Computed values

formula & symmetry & method & volume [Å^3/atom] & experiment \\
\hline
rhodium & Fm$\bar{3}$m & PW91 & 14 & volume = 13.75 Å³/atom (diffraction) \\